[PBEsol+DMFT] Ba2Mo2NO5 [P4/mmm]: largest paramagnetic-state d-shell local moment at long times = 0.291 Bohr magnetons, largest instantaneous d-shell moment m_inst = 1.696 Bohr magnetons, mass enhancement factor = 1.305
[MACE-MPA-0 (machine-learned potential)] BaFe4O7 [P63/m], +1.5% uniaxial strain along [1-100] (remark: not the ground state): volume per atom = 14.2 A^3/atom; vs experiment: unstrained BaFe4O7 (P63/m): volume 13.27 Å³/atom (diffraction)
[GAM] NbMoTe₄ [No. 164], -1% biaxial strain in the (0001) plane: density of states within about 0.4 eV of the Fermi energy = 0.512 states/eV per atom
[DFT-PBEsol] ZnAl4As4S [R3m]: ΔEf = -0.51 eV atom⁻¹
[EAM (force field)] Fe₆Co₂PdNi [No. 99] (remark: doubtful: it relaxed to a cell whose proportions differ from the given one's by over 8%): VRH shear modulus G = 60.85 GPa, isotropic Young's modulus in the Voigt–Reuss–Hill (VRH) scheme = 163.1 GPa, elastic tensor component C11 = 208.5 GPa, elastic tensor component C12 = 152.4 GPa, elastic tensor component C13 = 154.7 GPa, elastic tensor component C33 = 188.2 GPa
[WC] NpF₃ [No. 176]: maximum local spin moment = 3.762 Bohr magnetons
[DFT-PBEsol] Y₄Co₄InGa [No. 5], spins ferromagnetic: total magnetic moment per atom = 0.10 μB/atom
[PET-OMat-S (machine-learned potential)] Ca8Ir [Fm-3m]: ΔEf = -0.14 eV atom⁻¹
[DFT (r2SCAN)] Au₂AgCu₂Sn₂ [No. 12]: volume per atom = 18.3 A^3/atom
[MACE-MPA-0 (machine-learned potential)] KNaZn₃O₄ [No. 8]: volume per atom = 14.2 A^3/atom
[optPBE-vdW] RhAu [I41/amd]: theoretical VBM–CBM gap = 0.00 eV
[rMS-RPBEl] W₂TiTa₂C₅ [No. 160], on the lattice of Cr2TiTa2C5: theoretical VBM–CBM gap = 0.00 eV